{"formula": "Al3AsSb2", "sg": "P3m1, trigonal", "case": "tellurium incorporated on the antimony sublattice (TeSb) (site 1 of 4), sublattice concentration 1/12", "xc": "DFT (r2SCAN)", "unit-cell edge length a [Å]": 4.260, "c lattice constant [Å]": 20.93, "average bond length at the dopant site (4 nearest neighbors) [Å]": 2.737, "per-atom volume change ΔV/V0 [%]": 0.605}
{"formula": "TaMoS4", "sg": "P-6m2, hexagonal", "case": "rhenium incorporated on the tantalum sublattice (ReTa), sublattice concentration 1/4", "xc": "PBE+D3(BJ)", "unit-cell edge length a [Å]": 3.201, "c lattice constant [Å]": 12.00, "average bond length at the dopant site (6 nearest neighbors) [Å]": 2.403, "per-atom volume change ΔV/V0 [%]": -1.666}
{"formula": "Cd2HgZnS4", "sg": "P3m1, trigonal", "case": "aluminum incorporated on the mercury sublattice (AlHg), sublattice concentration 1/4", "xc": "DFT (PBEsol)", "unit-cell edge length a [Å]": 4.031, "c lattice constant [Å]": 13.25, "average bond length at the dopant site (4 nearest neighbors) [Å]": 2.301, "per-atom volume change ΔV/V0 [%]": -0.569}
{"formula": "GaAlO3", "sg": "R32", "case": "Ge substituting for Al, 1 in 8", "xc": "DFT (PBE)", "unit-cell edge length a [Å]": 4.977, "c lattice constant [Å]": 13.47, "average bond length at the dopant site (6 nearest neighbors) [Å]": 2.060, "per-atom volume change ΔV/V0 [%]": 2.202}
{"formula": "InGa2As3", "sg": "P3m1, trigonal", "xc": "DFT (PBE)", "unit-cell edge length a [Å]": 4.175, "c lattice constant [Å]": 10.25}
{"formula": "Ta2Mo3C5", "sg": "P-6m2, hexagonal", "case": "oxygen incorporated on the carbon sublattice (OC) (site 3 of 3), x_O = 6.67%", "xc": "DFT (PBEsol)", "unit-cell edge length a [Å]": 2.936, "c lattice constant [Å]": 14.20, "average bond length at the dopant site (6 nearest neighbors) [Å]": 2.225, "per-atom volume change ΔV/V0 [%]": -0.100}
{"formula": "ZrMoSe2Te2", "sg": "P3m1, trigonal", "case": "antimony incorporated on the selenium sublattice (SbSe) (next to 3 Zr), x_Sb = 25%", "xc": "rev-vdW-DF2", "unit-cell edge length a [Å]": 3.509, "c lattice constant [Å]": 14.04, "average bond length at the dopant site (3 nearest neighbors) [Å]": 3.053, "per-atom volume change ΔV/V0 [%]": -0.106}
{"formula": "FeAlF5", "sg": "Immm, orthorhombic", "xc": "DFT (PBE)", "unit-cell edge length a [Å]": 3.610, "b-axis length [Å]": 6.306, "c lattice constant [Å]": 7.521, "ρ_calc [g/cm3]": 3.450, "mean NN distance [Å]": 1.838, "average distance from Al to its 6 nearest neighbors [Å]": 1.821, "expt.": "a = 3.557, b = 6.203, c = 7.429 Å (diffraction, on the paper's own axes)"}